ZnCd$_{4}$SeS$_{4}$ [Cm] | GGA-PBEsol | average distance between S and its 4 nearest neighbours: 2.477 Å | average distance between Se and its 4 nearest neighbours: 2.608 Å
SnCo$_{2}$V [Fm$\bar{3}$m] | GGA-PBE | volume: 13.6 Å³ per atom [lab value: volume = 13.46 Å³/atom (diffraction)]
W$_{4}$SSe$_{7}$ [P3m1], neutral W vacancy defect (v$_\text{W}$) (site 3 of 4), 36-atom cell | PBE+D3(BJ) | average outward displacement of the defect's nearest neighbors: 0.012 Å | largest displacement magnitude among host-lattice atoms: 0.151 Å
NiPtV [C2/c] | AM05 | mean density of states in a window of roughly ±0.2 eV centred on E$_{F}$: 0.769 states/eV per atom
CuBaF$_{4}$ [Cmc2$_{1}$] | GGA-PBEsol | calculated band gap: 0.00 eV
RuCoCuAl3 [Amm2], (010) surface, 4.1 Å film | GGA-PBE | γ$_{surf}$: 1.83 J/m2
LiAlSe2 [I-42d] | r²SCAN | enthalpy of formation: -1.27 eV atom⁻¹
Ge7Si3 [R3m], neutral Ge vacancy (site 1 of 7), 40-atom cell, Ge-rich | SCAN (remark: doubtful: it includes the strain energy of another functional's geometry) | E$_{f}$: 2.98 eV
Ge$_{2}$Sn$_{3}$SiN$_{8}$ [Pm], C incorporated on the N sublattice (C$_\text{N}$) (site 3 of 8), 6.25% C | r²SCAN | total spin magnetic moment of the cell: 0.999 μ_B | largest local magnetic moment (spin contribution): 0.422 μ_B
ZrNCl, neutral N vacancy defect (v$_\text{N}$) in a sheet, 24-atom cell, from the pure elements | PET-OMat-S (machine-learned potential) | E$_{f}$: 3.15 eV
Zn$_{12}$V$_{2}$TiHf [I4/mmm] | PBE+D3(BJ) | enthalpy of formation: -0.13 eV atom⁻¹
InGaAlP3 [Cm] | HSE06@PBE | calculated band gap: 2.24 eV
LaSc7 [P-6m2] | PET-OMat-S (machine-learned potential) | enthalpy of formation: 0.04 eV atom⁻¹
PtBaSi$_{3}$ [I4mm] | r²SCAN | cell length a: 4.421 Å | c-axis length: 10.09 Å | crystallographic density D$_{x}$: 7.020 g/cm3 | avg. NN distance r$_{NN}$: 2.651 Å | shortest interatomic contact: 2.458 Å [lab value: a = 4.409, c = 10.013 Å (BaNiSn3 type)]
Si$_{2}$GeSn [P3m1] | GGA-PBE | mean density of states in a window of roughly ±0.4 eV centred on E$_{F}$: 0.116 states/eV per atom
Zr$_{4}$HfN$_{5}$ [C2/m], neutral Zr vacancy defect (v$_\text{Zr}$) (site 1 of 2), 30-atom cell | GGA-PBE | average outward displacement of the defect's nearest neighbors: 0.090 Å | largest displacement magnitude among host-lattice atoms: 0.120 Å
rock-salt InTe, neutral antisite In on the Te sublattice (In$_\text{Te}$), 32-atom cell | GGA-PBEsol | mean density of states in a window of roughly ±0.4 eV centred on E$_{F}$: 0.392 states/eV per atom
Ge$_{3}$N$_{4}$ [I$\bar{4}$3d], neutral H interstitial (H$_\text{i}$), 28-atom cell, Ge-rich | LAK (remark: doubtful: it includes the strain energy of another functional's geometry) | E$_{f}$: 2.07 eV
ZnO, (10$\bar{1}$0) face, 8.5 Å film | PBE+D4 (remark: doubtful: it includes the strain energy of another functional's geometry) | γ$_{surf}$: 1.09 J/m2
Al$_{4}$WTi [Amm2] | GGA-PBE | bulk modulus K: 131 GPa
Bi2Sb2SeSTe4, nanosheet | GGA-PBE (remark: doubtful) | IP: 5.78 eV
FeLiAs [P4/nmm], (100) face, 3.7 Å film | r²SCAN+rVV10 (remark: doubtful) | mean density of states in a window of roughly ±0.2 eV centred on E$_{F}$: 0.988 states/eV per atom
scrutinyite-type SnO$_{2}$ | BLYP | calculated largest energy gap near the Fermi level: 1.028 eV | calculated E$_{gap}$ (HOMO-LUMO): 1.028 eV [lab value: SnO2 (Pbcn): band gap = 3.74 eV (film, optical transmission)]
Mo, (110) face, 17.6 Å film | LDA | γ$_{surf}$: 3.30 J/m2 [lab value: Mo (bcc, Im-3m): mean surface energy = 2.2 J/m²]